When the strontium oxide SrO₂ (Cmcm, #63) is calculated with DFT-PBEsol, the volume is 17.1 Å³ per atom. As measured, SrO2 (I4/mmm) has a volume of 13.76 Å³/atom (diffraction). When Ga₃PSb₂ (P3m1, #156) is calculated with DFT-PBEsol, the energy of formation is -0.15 eV per atom. When HfZrSn2S8 (I-4m2) is calculated with MACE-MPA-0 (machine-learned potential) (remark: doubtful: the cell is unstable against strain in DFT), the elastic constant C44 is 27.41 GPa, the Poisson's ratio (Hill average) is 0.357, the longitudinal speed of sound in a polycrystal is 4.912 km/s, the transverse speed of sound in a polycrystal is 2.317 km/s and the elastic Debye temperature is 270.1 K. We ran DFT-PBEsol on the ruthenium aluminum germanide Ru₄Al₃Ge (P4/mmm, #123) and found that its elastic constant C33 is 360.9 GPa, its elastic constant C44 is 93.85 GPa, its Poisson's ratio (Hill average) is 0.302, its longitudinal speed of sound in a polycrystal is 6.425 km/s, its transverse speed of sound in a polycrystal is 3.424 km/s and its elastic Debye temperature is 481.5 K. We ran MACE-MPA-0+D3(BJ) (machine-learned potential) on MgZn3Te4 (P-43m) (+1.5% biaxial strain in the (110) plane) and found that its energy relative to the unstrained cell is 3.367 meV/atom and its mean in-plane stress, positive in tension is 1.202 GPa. We ran DFT-HSE06 on Ag₃PS₄ (Pmn2₁, #31) and found that its calculated smallest direct gap is 2.296 eV. Experimentally, it has a band gap of 2.43 eV (powder, diffuse reflectance). When intermetallic SrPt₂ZnIn (I-4m2, #119) is calculated with optPBE-vdW, the density of states within about 0.2 eV of the Fermi level is 0.434 states/eV per atom. When Hf2TiC3 (I4/mmm) (on the lattice of Hf2ZrC3) is calculated with WC, the density of states within about 0.2 eV of the Fermi level is 0.148 states/eV per atom. When Ti₃S₅Se (Cm, #8) is calculated with rVV10, the lowest optical phonon at the zone centre (negative if imaginary) is 57.25 cm⁻¹. We ran SevenNet-0 (machine-learned potential) on intermetallic Ir₅Ni (P4/mmm, #123) and found that its volume is 13.9 Å³ per atom. We ran DFT-r2SCAN on the yttrium iron phosphide YFe₂P₂ (I4/mmm, #139) and found that its volume is 13.7 Å³ per atom. When intermetallic AuAg₂Zn (P4/mmm, #123) is calculated with DFT-HSE06, the density of states within about 0.2 eV of the Fermi level is 0.236 states/eV per atom, the mean Fermi velocity is 13.46 10⁵ m/s, the shear modulus (Hill average) is 31.38 GPa, the Young's modulus (Hill average) is 85.63 GPa, the elastic constant C11 is 128.7 GPa and the elastic constant C12 is 102.9 GPa.